Simulation summary

Compound  Symmetry  Case  Theory  Remark  Result  measured
ordered Si0.5Ge0.25Sn0.25  Pmm2  neutral Si antisite on the Ge site, supercell size: 32 atoms, reference: pure elements  PBEsol  -  formation energy 0.09 eV  -
Co  Fm-3m  (001) surface, 14.0 Å film  vdW-DF-cx  -  work function 4.46 eV  Co (fcc, Fm-3m): work function = 5 eV
YInSc3N5  Cm  -  r²SCAN  -  hole mass (harmonic mean over directions) 0.576 m_e  -
rock-salt InN(001) surface  Fm-3m  d_slab = 9.3 Å  PBEsol  doubtful  work function 4.33 eV  -
hexagonal perovskite RbNiCl3  -  -  mBJ  -  largest spin moment on one atom 1.725 μB  ordered moment = 1.3 μB (for Ni, at a low temperature, by neutron scattering)
In5GaPAs5  P3m1  -  r²SCAN  -  lattice constant a 4.246 Å; lattice constant c 20.83 Å  -
YSc5N6  Cmmm  (010) surface, 13.6 Å film  PBEsol  -  density of states within about 0.2 eV of the Fermi level 0.021 states/eV per atom  -
GaS  -  Pb-for-Ga substitution in a sheet, 1 out of 18  PBE  doubtful  net spin moment of the cell 0.968 μB  -